Calculated properties

r²SCAN+rVV10 run on chalcopyrite CdSiAs2 finished: cell volume per atom = 23.7 Å³ per atom
hybrid DFT (HSE06) run on LuPaO4 [P4/mmm] finished: cell volume per atom = 12.5 Å³ per atom
DFT (r2SCAN) run on Hf4GaC2 [Cmcm] finished: cell volume per atom = 15.7 Å³ per atom
DFT (r2SCAN) run on cubic La4Si3 [No. 220] finished: cell volume per atom = 29.2 Å³ per atom
r²SCAN+rVV10 run on trigonal In2Te [No. 164] finished: cell volume per atom = 34.4 Å³ per atom
DFT (r2SCAN) run on triclinic SrHg3B4O10 [No. 1] finished: cell volume per atom = 13.8 Å³ per atom
DFT (r2SCAN) run on tetragonal InN [No. 136] finished: cell volume per atom = 16.3 Å³ per atom; vs measured: InN (P63mc): volume = 15.39 Å³/atom (diffraction)
DFT (r2SCAN) run on monoclinic Cu3HfO4 [No. 12] finished: cell volume per atom = 13.0 Å³ per atom